DFT results

According to DFT-PBEsol, Ga<sub>2</sub>Al<sub>2</sub>P<sub>3</sub>As (space group Amm2) (under +3.6% shear between [001] and [010]) has a ⟨d<sub>NN</sub>⟩ of 2.364 Å, a shortest center-to-vertex distance in the As coordination polyhedron of 2.415 Å and a distance from As to its farthest first-shell neighbor of 2.447 Å. According to DFT-PBEsol, K3SbS4 (space group I-43m) has a calculated smallest valence-to-conduction band gap at the same k-point of 2.224 eV. At the vdW-DF-cx level, GeC (space group Imm2) (remark: doubtful: it includes the strain energy of another functional's geometry) shows a formation energy from the elements of 0.81 eV/atom. At the DFT-PBE level, Sc<sub>4</sub>Fe<sub>2</sub>InAl (space group Pmmm) shows a formation energy from the elements of -0.31 eV/atom. According to PBE0, Ba<sub>3</sub>Sr<sub>3</sub>Ge<sub>2</sub>S<sub>2</sub> (space group P-4m2) (with the lattice vectors of Ba<sub>3</sub>Sr<sub>3</sub>Pb<sub>2</sub>S<sub>2</sub>) has a calculated smallest valence-to-conduction band gap at the same k-point of 0.640 eV. According to DFT-PBEsol, Na<sub>3</sub>InF<sub>6</sub> (space group Fm-3m) has a calculated bandgap of 4.82 eV. At the DFT-PBEsol level, RuCo<sub>2</sub>Ni<sub>2</sub>Si<sub>10</sub> (space group R3m) shows an a-axis length of 3.781 Å, a unit cell dimension c of 47.56 Å, a ρ of 5.222 g/cc, a ⟨d<sub>NN</sub>⟩ of 2.303 Å, a shortest center-to-vertex distance in the Co coordination polyhedron of 2.258 Å and a distance from Co to its farthest first-shell neighbor of 2.333 Å. At the DFT-PBEsol level, Mg<sub>3</sub>SeTe<sub>2</sub> (space group Imm2) (+3% strain applied along the [100] axis) shows an a-axis length of 4.574 Å, a b-axis length of 13.34 Å, a unit cell dimension c of 6.096 Å, a ρ of 3.635 g/cc, a ⟨d<sub>NN</sub>⟩ of 2.654 Å and a shortest center-to-vertex distance in the Mg coordination polyhedron of 2.577 Å. At the MACE-MPA-0 (machine-learned potential) level, Ti<sub>2</sub>Co<sub>2</sub>NiSi<sub>4</sub> (space group P3m1) (under biaxial strain of -0.75% in the (11-20) plane) shows an E<sub>strain</sub> of 1.114 meV per atom and a mean biaxial stress (tension positive) of -1.753 GPa. At the DFT-PBEsol level, TiO<sub>2</sub> (space group Pnma) (under biaxial strain of -3% in the (001) plane) shows a mean atomic volume of 16.2 Å³/atom. As measured, unstrained TiO2 (P42/mnm) has a volume of 10.38 Å³/atom (diffraction). According to optB88-vdW, InB<sub>5</sub>N<sub>5</sub>Sb (space group P3m1) has a mean atomic volume of 9.4 Å³/atom. According to DFT-PBEsol, Bi<sub>2</sub>Se (space group P-3m1) (under biaxial strain of +2.4% in the (10-10) plane) has a unit cell dimension c of 24.56 Å, a ρ of 8.951 g/cc, a ⟨d<sub>NN</sub>⟩ of 3.012 Å, a shortest center-to-vertex distance in the Se coordination polyhedron of 2.920 Å, a distance from Se to its farthest first-shell neighbor of 3.279 Å and a lattice strain perpendicular to the (10-10) planes of -2.509 %. At the bond-order (force field) level, Cd<sub>2</sub>SeTe (space group R3m) (under biaxial strain of +3% in the (0001) plane) shows a mean atomic volume of 31.8 Å³/atom. According to DFT-PBE, Rb<sub>2</sub>PdTe<sub>2</sub> (space group Immm) (under biaxial strain of +1.5% in the (001) plane) has a mean atomic volume of 38.0 Å³/atom. According to DFT-PBE, Pb<sub>3</sub>ZrTi<sub>2</sub>O<sub>9</sub> (space group P4mm) (+2.4% strain applied along the [001] axis) has an average transverse strain of -0.474 %. At the PBE+U level, ZnFeGaO4 (space group Imma) shows a net magnetization of 0.00 μ_B/atom.